First-principles data

[r2SCAN meta-GGA] Cu₂YGaSe₄ [No. 121]: lowest ω_opt(Γ) (< 0 if imaginary) = 42.34 cm-1
[HSE06 hybrid DFT] ordered MgBe₂S₁.₅Se₁.₅ [No. 156]: bulk modulus B = 73 GPa
[r2SCAN meta-GGA] TiIrCoAl [No. 216], P = 16 GPa: net magnetization = 0.25 μ_B/atom
[r2SCAN+D4] delafossite CuAlO₂ [No. 166], -0.8% [11-20] uniaxial strain: static dielectric constant = 9.0 [measured: unstrained CuAlO2 (R-3m): static permittivity = 5.5 (single crystal, along c, polarized infrared reflectance)]
[HISS+SOC] CsZnTlF₄ [No. 107], +2% [001] uniaxial strain: theoretical min. direct gap = 5.759 eV
[r2SCAN meta-GGA] ZrAgGa [No. 107]: average DOS within approximately ±0.2 eV of the Fermi level = 0.373 states/eV per atom, mean Fermi speed = 5.551 10⁵ m/s, unscreened plasma energy averaged over polarisation directions = 4.334 eV, bare in-plane plasma frequency ωp,ab = 4.636 eV, ħω_p,c = 3.655 eV, ρ × λ (directional average) = 16.38 10⁻¹⁶ Ω m²
[GGA-PBEsol] SrPb₂Te₃ [No. 164]: theoretical bandgap = 1.12 eV
[GW (G₀W₀@HSE06)] MgCdHgSeTe₂ [No. 1]: theoretical bandgap = 1.64 eV
[r2SCAN+D3(BJ)] hexagonal GaTe [No. 194], +3.6% shear deformation between [11-20] and [1-100] (remark: without LO-TO splitting): top zone-centre optical mode = 288 cm-1 [measured: GaTe (P63/mmc): highest zone-centre phonon = 287.1 cm⁻¹ (film, micro-Raman)]
[r2SCAN meta-GGA] YTiAl [P4/nmm], on the lattice of YHfAl: average nearest-neighbor distance = 2.941 Å, average of the 8 shortest interatomic distances from the Ti site = 2.941 Å
[SevenNet-l3i5 (machine-learned potential)] ordered ZrTe₀.₂₅Se₀.₇₅ [No. 107]: V/N = 24.2 Å³ per atom
[PBEsol+SOC] Mg2Pd3Ga [P-3m1]: formation energy per atom = -0.71 eV/atom
[GGA-PBEsol] HP-Bi₂O₃, (10-10) biaxial strain, ε = -1.6%: strain energy = 2.762 meV atom⁻¹, mean in-plane stress σ∥ (positive = tensile) = -1.873 GPa
[DFT-LDA] tetragonal KNbO₃, +2% [001] uniaxial strain: lowest ω_opt(Γ) (< 0 if imaginary) = 64.45 cm-1, mean electronic dielectric constant ε∞ = 5.723, long-wavelength refractive index n∞ averaged over polarisation directions = 2.392, birefringence Δn (ne − no) = -0.221 [measured: unstrained KNbO3 (Amm2): electronic permittivity = 4.5 (single crystal, at 1060 nm, square of refractive index at 1.06 um), refractive index = 2.33 (at 633 nm); unstrained KNbO3 (orthorhombic, Amm2): size of the birefringence = 0.1789 (single crystal, at 532 nm)]
[PET-OMat-S (machine-learned potential)] Ti₄AuZn [No. 123]: stiffness matrix element C44 = 88.78 GPa, Voigt-Reuss-Hill Poisson ratio ν_VRH = 0.298, vL (polycrystal) = 4.968 km/s, speed of sound (shear waves, polycrystal) = 2.664 km/s, Debye temperature derived from elastic moduli = 346.2 K
[LDA (VWN)] CaAuB [No. 187] (remark: doubtful): mean Fermi speed = 5.498 10⁵ m/s
[GGA-PBEsol] LiLa₂CuO₂Te₂ [No. 115]: stiffness matrix element C13 = 45.48 GPa, stiffness matrix element C33 = 79.98 GPa, stiffness matrix element C44 = 37.30 GPa, Voigt-Reuss-Hill Poisson ratio ν_VRH = 0.262, vL (polycrystal) = 4.238 km/s, speed of sound (shear waves, polycrystal) = 2.405 km/s
[GGA-PBEsol] ordered CsZnAs₀.₂₅P₀.₇₅ [No. 44]: hole eff. mass (directional harmonic avg.) = 0.168 m0, Hill shear modulus = 25.04 GPa, Young's modulus (Voigt–Reuss–Hill average) = 61.31 GPa, max. Γ phonon freq. (computed cell) = 331.7 cm-1, E_mix (ref. CsZnP and CsZnAs, both P63/mmc) = 2.762 meV atom⁻¹, Voigt-Reuss-Hill Poisson ratio ν_VRH = 0.224
[GAM] ordered CsCd₀.₅Zn₀.₅F₃ [No. 225]: theoretical bandgap = 3.94 eV
[SCAN+rVV10] Sc₂GeSb₂Te₇ [No. 164], ε_biax = +2% in the (0001) plane, all other strains zero: theoretical min. direct gap = 0.593 eV
[HSE06 hybrid DFT] TiZr₂Ru [No. 139]: theoretical bandgap = 0.00 eV
[r2SCAN meta-GGA] ordered ScCuSTe₀.₅Se₀.₅ [No. 8]: formation energy per atom = -1.30 eV/atom
[LAK] rocksalt ScS: average DOS within approximately ±0.4 eV of the Fermi level = 0.516 states/eV per atom
[GW (G₀W₀@r2SCAN)] BeCd₂Te₃ [No. 156], (0001) biaxial strain, ε = +2.4%: theoretical bandgap = 2.11 eV